Computed values

## HfGeSe (P4/nmm)
r2SCAN+SOC results
mean atomic volume: 18.8 Å3/atom
experimental value: volume = 18.61 Å³/atom (diffraction)

## hcp Ag (P63/mmc)
EAM (force field) results
mean atomic volume: 17.1 Å3/atom
experimental value: volume = 17.81 Å³/atom (diffraction)

## BeZnSe$_2$ (Pmn2$_1$)
PET-OMAD-S (machine-learned potential) results
mean atomic volume: 19.5 Å3/atom

## CuPtSn$_8$ (C222)
HSE results
mean atomic volume: 23.8 Å3/atom

## ordered Ge$_{0.8}$Si$_{0.2}$ (R3m)
r²SCAN results
mean atomic volume: 22.2 Å3/atom

## Hf$_2$CoZnGe$_2$ (P3m1)
r2SCAN-L results
mean atomic volume: 16.0 Å3/atom

## ScHBrI (P6$_3$mc)
r2SCAN+rVV10 results
mean atomic volume: 21.5 Å3/atom

## ordered Cd$_{0.5}$Zn$_{0.5}$S (R3m), -0.8% strain applied along the [0001] axis
AM05 results
mean atomic volume: 21.8 Å3/atom